PET-MAD-S 1.6 (machine-learned potential) run on cadmium tin nitride (CdSnN2) in #160 finished: C44 = 35.67 GPa, Poisson's ratio from the Hill-averaged bulk and shear moduli = 0.342, isotropic aggregate VP = 5.014 km/s, polycrystalline shear wave velocity = 2.459 km/s, θD from the mean sound velocity = 327.8 K
MACE-MPA-0 (machine-learned potential) run on Y3In2N5 in #166 finished: C44 = 69.11 GPa, Poisson's ratio from the Hill-averaged bulk and shear moduli = 0.269, isotropic aggregate VP = 6.144 km/s, polycrystalline shear wave velocity = 3.456 km/s, θD from the mean sound velocity = 474.2 K
SevenNet-l3i5 (machine-learned potential) run on Ti2Ta3NbN6 in #187 finished: C44 = 97.70 GPa, Poisson's ratio from the Hill-averaged bulk and shear moduli = 0.309, isotropic aggregate VP = 6.481 km/s, polycrystalline shear wave velocity = 3.404 km/s, θD from the mean sound velocity = 517.5 K
PET-OMat-S (machine-learned potential) run on InB2P2As in #119 finished: C44 = 75.57 GPa
SevenNet-0 (machine-learned potential) run on strontium nitride fluoride (Sr2NF) in #166 finished: C44 = 21.29 GPa, Poisson's ratio from the Hill-averaged bulk and shear moduli = 0.296, isotropic aggregate VP = 4.512 km/s, polycrystalline shear wave velocity = 2.429 km/s, θD from the mean sound velocity = 300.6 K
PET-OMat-S (machine-learned potential) run on HfMoCSi in #160 finished: C44 = 23.99 GPa, Poisson's ratio from the Hill-averaged bulk and shear moduli = 0.395, isotropic aggregate VP = 5.041 km/s, polycrystalline shear wave velocity = 2.101 km/s, θD from the mean sound velocity = 291.4 K
MACE-MPA-0 (machine-learned potential) run on Ag2Co3 in #166 finished: C44 = 22.13 GPa, Poisson's ratio from the Hill-averaged bulk and shear moduli = 0.354, isotropic aggregate VP = 4.394 km/s, polycrystalline shear wave velocity = 2.091 km/s, θD from the mean sound velocity = 291.2 K
SevenNet-0 (machine-learned potential) run on Ti3Ir3GeSi2 in #174 finished: C44 = 36.82 GPa
PBE run on Fe3Sb in #221 finished: C44 = 77.46 GPa, Poisson's ratio from the Hill-averaged bulk and shear moduli = 0.308, isotropic aggregate VP = 4.729 km/s, polycrystalline shear wave velocity = 2.491 km/s, θD from the mean sound velocity = 342.8 K
RPBE run on gold (Au) in #225 finished: C44 = 23.32 GPa, Poisson's ratio from the Hill-averaged bulk and shear moduli = 0.434, isotropic aggregate VP = 2.854 km/s, polycrystalline shear wave velocity = 0.972 km/s, θD from the mean sound velocity = 124.4 K; vs measured: C44 42 GPa (cubic, single crystal, 296.5 K), Poisson's ratio 0.423, longitudinal speed of sound 3240 m/s (293 K, hard drawn), transverse speed of sound 1200 m/s, or 1.2 km/s (293 K, hard-drawn), Debye temperature 164 K (calorimetric)
PET-OMAD-S+D3(BJ) (machine-learned potential) run on MgCd2ZnS4 in #82 finished: C44 = 27.84 GPa, Poisson's ratio from the Hill-averaged bulk and shear moduli = 0.370, isotropic aggregate VP = 4.717 km/s, polycrystalline shear wave velocity = 2.145 km/s, θD from the mean sound velocity = 256.9 K
SevenNet-0 (machine-learned potential) run on Bi2FeAlO6 in #146 (remark: not the ground state) finished: C44 = 47.37 GPa, Poisson's ratio from the Hill-averaged bulk and shear moduli = 0.200, isotropic aggregate VP = 4.107 km/s, polycrystalline shear wave velocity = 2.515 km/s, θD from the mean sound velocity = 361.4 K
PET-OMat-S (machine-learned potential) run on wurtzite boron nitride finished: C44 = 320.7 GPa, Poisson's ratio from the Hill-averaged bulk and shear moduli = 0.113, empirically predicted hardness HV = 56.81 GPa, isotropic aggregate VP = 15.79 km/s, polycrystalline shear wave velocity = 10.44 km/s, θD from the mean sound velocity = 1875 K; vs measured: Knoop hardness 34 GPa (wurtzite (w-BN)), longitudinal speed of sound 16000 m/s (wurtzite, orientational average, inelastic X-ray scattering), transverse speed of sound 11450 m/s (wurtzite, orientational average, inelastic X-ray scattering), Debye temperature 1400 K (wurtzite, 300 K); BN (cubic, F-43m): Poisson's ratio 0.12
PBE run on titanium(IV) oxide (TiO2) in #136, at the lattice parameters of SnO2 (remark: doubtful) finished: C44 = 75.46 GPa, Poisson's ratio from the Hill-averaged bulk and shear moduli = 0.161, isotropic aggregate VP = 6.808 km/s, polycrystalline shear wave velocity = 4.329 km/s, θD from the mean sound velocity = 609.2 K; vs measured: unstrained TiO2 (phase not stated): transverse speed of sound 5.15 km/s (isotropic average), Debye temperature 760 K (calorimetric, low-temperature limit); unstrained TiO2 (rutile, P42/mnm): Poisson's ratio 0.278, longitudinal speed of sound 9.21 km/s (isotropic polycrystalline average)
PBEsol run on Cu3Au-type PtNi3 finished: C44 = 142.1 GPa, maximum site-projected spin moment = 0.679 μB, Poisson's ratio from the Hill-averaged bulk and shear moduli = 0.311, isotropic aggregate VP = 5.311 km/s, polycrystalline shear wave velocity = 2.784 km/s, θD from the mean sound velocity = 408.8 K
PET-MAD-S 1.6 (machine-learned potential) run on Sc2InAlN4 in #160 finished: C44 = 131.1 GPa, Poisson's ratio from the Hill-averaged bulk and shear moduli = 0.230, isotropic aggregate VP = 8.540 km/s, polycrystalline shear wave velocity = 5.056 km/s, θD from the mean sound velocity = 753.5 K